Task: estimate the PET-OMAD-S (machine-learned potential) result for Li at the Zn position in β-brass (CuZn) (1 in 16).
Answer: energy of substitution 0.0 eV

Q: What does DFT-LDA give for the (001) surface of TiIrSi2 [P21/m] (18.1 Å film)?
A: The electron work function is 5.1 eV.

Q: What does PW91 give for Cs2KTeH [P4/mmm] (remark: doubtful: it includes the strain energy of another functional's geometry)?
A: The E_mix (ref. K3TeH and Cs3TeH, both Pm-3m) is 26.25 meV atom⁻¹.

Task: estimate the r2SCAN meta-GGA result for the (111) surface of Cs2PtI6 [Fm-3m] (19.5 Å film).
Answer: VBM depth below vacuum 5.6 eV

Q: What does PW91 give for face-centered cubic Co?
A: The D(E) averaged from about 0.2 eV below to about 0.2 eV above EF is 1.177 states/eV per atom, the Fermi-surface average of vF is 3.735 10⁵ m/s, the DOS spin polarization near EF is -73.83 % and the largest atomic spin magnetic moment is 1.731 μ_B.
Measurements on Co (cubic close-packed (fcc), nanocrystalline, Fm-3m) find an ordered moment of 1.8 μB (film, 21.6 nm, for Co, 300 K, SQUID magnetometry).

Q: What does PBE+D3(BJ) give for ordered Mg0.5Hg0.5I2 [P2_1/m]?
A: The lattice parameter a is 8.668 angstrom, the unit cell dimension b is 4.356 angstrom, the lattice constant c is 13.38 angstrom, the D_calc is 5.089 g/cm3, the mean NN distance is 2.774 angstrom and the cell angle beta (conventional cell) is 108.9 degrees.

Task: estimate the r2SCAN meta-GGA result for Co at the Ru position (6-fold site) in tetragonal Ru2Si3 (12.5% Co).
Answer: calculated largest gap near EF 0.647 eV and calculated E_gap (HOMO-LUMO) 0.000 eV
In the lab, undoped Ru2Si3 (tetragonal (high-temperature), P-4c2) shows a band gap of 0.44 eV (high-temperature phase, from resistivity, resistivity vs temperature).

Task: estimate the DFT (PBE) result for the (110) surface of AlN [F-43m] (9.3 Å film) (remark: doubtful: it includes the strain energy of another functional's geometry).
Answer: specific surface energy 2.3 J/m^2

Q: What does DFT-LDA give for a neutral Ru-on-Si antisite defect in Ti2RuNiSi2 [R-3m] (24-atom cell)?
A: The D(E) averaged from about 0.4 eV below to about 0.4 eV above EF is 0.573 states/eV per atom.

Q: What does r2SCAN meta-GGA give for the orthorhombic NiGe (100) surface [Pnma] (10.8 Å film)?
A: The specific surface energy is 2.0 J/m^2.

Task: estimate the r2SCAN+rVV10 result for a sheet of MoAsBr [R3m] (1 layer).
Answer: calculated smallest valence-to-conduction band gap at the same k-point 0.960 eV

Q: What does PBE0@PBE give for a (10-10) slab of KSnAs (about 7 Å thick, with Sb for the outermost As)?
A: The CBM depth below vacuum is 2.6 eV.

Task: estimate the DFT (PBEsol) result for the neutral C vacancy (site 3 of 3) in TiWTaC3 [Imm2] (30-atom cell).
Answer: D(E) averaged from about 0.4 eV below to about 0.4 eV above EF 0.362 states/eV per atom

Q: What does SevenNet-0 (machine-learned potential) give for Hf4C3N [Pm-3m]?
A: The V/N is 12 Å3/atom.

Q: What does DFT (PBEsol) give for ordered Si0.875Ge0.125 [P-43m]?
A: The bulk modulus K is 90 GPa.

Q: What does PBE+D3 give for HInO2 [Pmn2_1] (remark: doubtful: it includes the strain energy of another functional's geometry)?
A: The formation enthalpy is -1.4 eV/atom.